DFT results

According to r²SCAN, a neutral Ga vacancy in Y3AgGa3 (C2/m) (Ga-rich) has a formation energy of 1.9 eV.
According to r2SCAN+rVV10, Sr4Se3S (R-3m) has a density of 4.34 g/cm³, an energy above competing phases of 4 meV/atom and a cohesive energy of 4.77 eV/atom.
According to r2SCAN+rVV10, NdFeRu (Imma, no. 74) has a volume of 18 Å³ per atom.
According to r2SCAN+rVV10, the (10-1) surface plane of RuAuSb6 (C2/m, no. 12) has a surface energy of 0.8 J/m².
At the G₀W₀@r2SCAN (with r2SCAN's spin-orbit coupling added) level, Al2CTe (I-42d, no. 122) shows a computed least direct gap by G0W0 with spin-orbit coupling of 1.60 eV and a computed excess of the least direct gap over the band gap by G0W0 with spin-orbit coupling of 0.00 eV.
According to r²SCAN, the (100) surface plane of Y3InN (Pm-3m, no. 221) (remark: on the Y2N side of (100), with the saddle 0.06 eV below the gas) has a barrier to splitting gaseous H2 in r2SCAN of 0 eV.
According to r2SCAN+rVV10, AgCuZnGeTe4 (I-4, no. 82) has a density of 6.00 g/cm³, an energy above competing phases of 25 meV/atom, a cohesive energy of 3.06 eV/atom and a states at Fermi level of 0.04 per eV per atom.
According to DD-r2SCANH with spin-orbit coupling, Cu2ZnGeSe4 (I-4, no. 82) has a computed band gap of 1.1 eV. As measured, it has a band gap of 1.38 eV (powder, diffuse reflectance).
At the r²SCAN level, the (100) surface of Ca2LaGeN (P4/mmm) shows a surface energy of 1.0 J/m².
At the r²SCAN level, the (201) surface of TiTa3C4 (Cmmm) shows a work function of 3.5 eV.
According to r²SCAN, the (211) surface plane of AgPt5Se8 (F-43m, no. 216) has a surface energy of 0.6 J/m².
According to r²SCAN, Hf2Fe3Si (P6_3/mmc, no. 194) has a shear modulus of 113 GPa and a Young's modulus of 277 GPa.